compound & space group & system & functional & mean atomic volume [Å³ per atom] & experiment \\
\hline
ordered AlAs$_{0.5}$Sb$_{0.5}$ & R3m & ε_[11$\bar{2}$0] = +2%, uniaxial & r²SCAN & 26.4 & - \\
ilmenite-type calcium stannate & - & ε_[0001] = -0.5%, uniaxial & rigid-ion Morse (force field) & 13.3 & unstrained CaSnO3 (R-3): volume 13.29 Å³/atom (diffraction) \\
ordered In$_{0.25}$Ga$_{0.25}$Sc$_{0.5}$N & P$\bar{4}$2m & - & GGA-PBE & 14.2 & - \\
Ga$_6$PN$_5$ & P31m & - & GGA-PBEsol & 12.6 & - \\